Computed values

DFT-HSE06 predicts that HgGaCl₄ (P1̄) has a calculated least direct gap of 3.83 eV. r2SCAN+rVV10 predicts that trirutile V₂WO₆ has a largest atomic moment of 1.41 μB, a magnetisation of 0.00 T and a lead of parallel spins over the best other order of -24 meV per magnetic atom. In the lab, it shows an ordered moment of 0.9 μB (for V, neutron powder diffraction). DFT-r2SCAN predicts that Ca₂Rh₃Be (P6₃/mmc) has a density of 6.62 g/cm³, a cohesive energy of 4.45 eV/atom and a states at Fermi level of 0.484 per eV per atom. DFT-r2SCAN gives PtGaAl (Cmce) a net magnetic moment of 0.00 μB/atom. DFT-r2SCAN predicts that Zn₂(BO₃)(OH) (P2₁) has a density of 3.62 g/cm³, an energy above competing phases of 12 meV/atom and a cohesive energy of 4.69 eV/atom. r2SCAN+rVV10 predicts that Na₃Bi (P6₃/mmc) has a formation energy of -0.39 eV/atom. Measurements on it find a formation enthalpy of -45.5 kcal/mol (hexagonal, 298 K). DFT-r2SCAN predicts that Mg₄Co₅Si₃ (Amm2) has a formation energy of -0.23 eV/atom. DFT-r2SCAN gives Na₆Mn₅Te₈ (C2) a volume of 30.6 Å³/atom. DFT-r2SCAN predicts that RbYBeF₆ (P2₁/m) has a net magnetic moment of 0.00 μB/atom. DFT-r2SCAN predicts that LiCeIrSi₂ (P4/nmm) has a formation energy of -0.84 eV/atom. DFT-PBE predicts that Ca2Pt2Ge (C2/c) has a net magnetic moment of 0.00 μB/atom. DFT-r2SCAN predicts that Cu₂BeSiTe₄ (I4̄2m) has a net magnetic moment of 0.00 μB/atom. DFT-PBE gives Sn₃Ir₂Te₃ (R3̄) a net magnetic moment of 0.00 μB/atom. r2SCAN+rVV10 predicts that Tl₂CaTa₂O₇ (C2/m) has a density of 8.73 g/cm³, an energy above competing phases of 20 meV/atom and a cohesive energy of 6.29 eV/atom. r2SCAN+U gives La6Ni4O13 (Amm2) a volume of 13.5 Å³/atom. DFT-r2SCAN gives PrGa₂ (P6/mmm) a density of 6.77 g/cm³, an energy above competing phases of -83 meV/atom and a states at Fermi level of 0.40 per eV per atom.